crystal, space group, case, method, remark, result, observed
Ag2BAsS4, Pmn21, -, DFT (r2SCAN), -, Bader partial charge averaged over Ag sites 0.45 e; Bader partial charge averaged over B sites 1.60 e; Bader partial charge averaged over As sites 0.86 e; Bader partial charge averaged over S sites -0.84 e, -
Na2NbO6As, C2/c, -, DFT (r2SCAN), -, O 2p orbital occupancy per atom 5.0; O 2p-band center vs. VBM (occupied states) -1.95 eV, -
AlIn2Pt3Zr3, Amm2, -, DFT (r2SCAN), -, electronic density of states N(EF) with SO coupling 0.24 per eV per atom, -
GeS2 (germanium disulphide), Ibam, -, r2SCAN+rVV10, -, calculated Eg^dir 2.27 eV, -
S (elemental sulfur), Fddd, -, r2SCAN+rVV10, -, V/N 32.5 Å^3/atom, "S (P2/c): volume = 25.48 Å³/atom (120 K, diffraction)"
Ga6Ni4Ba, P-6m2, -, DFT (r2SCAN), -, V/N 15.7 Å^3/atom, -
Tl3BiSe4, R-3m, -, r2SCAN+rVV10, -, imaginary part of the interband dielectric function at 3 eV 25; imaginary part of the interband dielectric function at 5 eV 4.9, -
RuGdSr2O6, I4/m, -, DFT (r2SCAN), -, distance to the convex hull 12 meV per atom; cohesive energy of the solid 5.77 eV/atom; calculated density 6.31 g/cc, -
V3Ga, Cmcm, -, DFT (r2SCAN), -, imaginary part of the interband dielectric function at 0.5 eV 71; imaginary part of the interband dielectric function at 0.75 eV 48; imaginary part of the interband dielectric function at 1 eV 44; imaginary part of the interband dielectric function at 1.25 eV 42; imaginary part of the interband dielectric function at 1.5 eV 37; imaginary part of the interband dielectric function at 2 eV 27, -
GaAg3Ba, Fmm2, -, DFT (r2SCAN), -, ⟨V_Bader⟩(Ba) 27.1 Å^3; ⟨V_Bader⟩(Ag) 24.4 Å^3; ⟨V_Bader⟩(Ga) 20.2 Å^3, -
IrFe2Sr3O9, C2/m, 193Ir Mössbauer resonance, DFT (r2SCAN), -, iridium isomer shift referenced to metallic iridium 0.69 mm/s, -
Mg5Pt3, I4/mcm, -, DFT (r2SCAN), -, electronic density of states N(EF) with SO coupling 0.32 per eV per atom; cohesive energy Ec including the spin-orbit interaction 3.71 eV/atom, -
CoCu2Cl4, I-42m, -, r2SCAN+U, -, magnetic moment 0.00 μB per atom, -
Zr2B, C2/m, -, DFT (r2SCAN), "metallic, and in good metals electrons carry most of the heat", Pugh ratio (K/G) 1.69; longitudinal speed of sound 6.00 km/s; transverse speed of sound 3.45 km/s; mean sound velocity vm 3.83 km/s; Debye temperature 444 K; minimum lattice contribution to the thermal conductivity 1.1 W/mK, -
LaYPt4, F-43m, -, DFT (r2SCAN), -, La-5d N(EF) per eV per La atom 0.23; La-4f N(EF) per eV per La atom 0.058; Y-4d N(EF) per eV per Y atom 0.30; Pt-5d N(EF) per eV per Pt atom 0.12, -
YMg4Au5, P4/mmm, -, DFT (r2SCAN), -, real part ε1 of the complex permittivity for 633 nm light -17; imaginary relative permittivity (2nk) at 633 nm 15, -
Ca6Ag2Al, Immm, -, DFT (r2SCAN), -, formation energy from the elements -0.20 eV/atom, -
La6Pt3Ag, P21/m, -, DFT (r2SCAN), -, electronic density of states N(EF) with SO coupling 0.99 per eV per atom, -
La4RhZn, F-43m, -, DFT (r2SCAN), -, bulk modulus K 47 GPa, -
NpFeO4, P21/c, -, r2SCAN+U, -, principal component of the electric field gradient at the iron site 17.7 ×10²¹ V/m²; asymmetry parameter η of the Fe EFG tensor 0.63, -
Sn2Au4Sr3, C2/m, -, DFT (r2SCAN), -, imaginary part of the interband dielectric function at 0.5 eV 49; imaginary part of the interband dielectric function at 0.75 eV 34; imaginary part of the interband dielectric function at 1 eV 25; imaginary part of the interband dielectric function at 1.25 eV 19; imaginary part of the interband dielectric function at 1.5 eV 19; imaginary part of the interband dielectric function at 2 eV 15, -
Zn3Rh4Mo, P4/mmm, -, DFT (r2SCAN), -, "ħω_p 3.08 eV; square root of the mean-square Fermi velocity 3.81 ×10⁵ m/s; ρ0λ product 20.8 ×10⁻¹⁶ Ω m²; ωp,min 2.74 eV; highest plasma frequency ωp in any direction 3.67 eV; ρ × λ (best axis) 16.1 ×10⁻¹⁶ Ω m²", -
Ni9Fe2Cr, P4/mmm, -, DFT (r2SCAN), -, spectral width of the hyperbolic regime 0.00 eV; ⟨ε2^inter⟩ (800–2500 nm) 51, -
Ca2Co2Rh2IrB4, Fmmm, -, DFT (r2SCAN), -, principal component of the electric field gradient at the calcium site 3.22 ×10²¹ V/m²; asymmetry parameter η of the Ca EFG tensor 0.66; absolute value of the nuclear quadrupole coupling constant of calcium 3.18 MHz; highest Ca NQR frequency 0.649 MHz; principal component of the electric field gradient at the cobalt site 2.37 ×10²¹ V/m²; asymmetry parameter η of the Co EFG tensor 0.45, -
Pt2AcLiSi2, P-3m1, -, DFT (r2SCAN), -, distance between the nearest platinum and silicon atoms 2.44 angstrom; distance between the nearest lithium and platinum atoms 2.64 angstrom; distance between the nearest actinium and silicon atoms 3.26 angstrom, -
Ga4Pd2Mg3, C2/m, -, DFT (r2SCAN), -, bulk modulus K 87 GPa, -
Ag4I2BrCl, I-42m, -, r2SCAN+rVV10, -, absolute value of the nuclear quadrupole coupling constant of chlorine 15.0 MHz; highest Cl NQR frequency 7.51 MHz, -
C9H18N2O4, P21, -, r2SCAN+rVV10, -, C44 6.1 GPa; C55 3.5 GPa; C66 4.1 GPa; C15 -0.3 GPa; C25 0.6 GPa; C35 -0.2 GPa, -
Mo4CoK4O15, P-1, -, hybrid DFT (HSE06), -, calculated band gap 4.19 eV, -
VCrZn4, F-43m, -, DFT (r2SCAN), -, magnetisation μ0M 0.11 T; spin polarization at the Fermi level -73 %, -
Ba2H3F18AsB2, P63/mmc, -, r2SCAN shifted to the HSE06 gap, -, index of refraction at 589 nm for light polarized perpendicular to the c-axis 1.38; real part of the refractive index for E ∥ c at 589 nm 1.37, -
PtNi3Ge4, Pm, -, DFT (r2SCAN), -, volume-normalized absorption cross section of a small nanosphere in water (400–700 nm) 13 μm²/μm³; volume-normalized absorption cross section of a small nanosphere in water (700–1350 nm) 5.3 μm²/μm³, -